Na3In2P3 (Cmc21): calculated and measured properties

Band gap: calculated: HSE 1.39 eV; r²SCAN+rVV10 1.12 eV | expt.: 1.27 eV (powder, UV-Vis reflectance)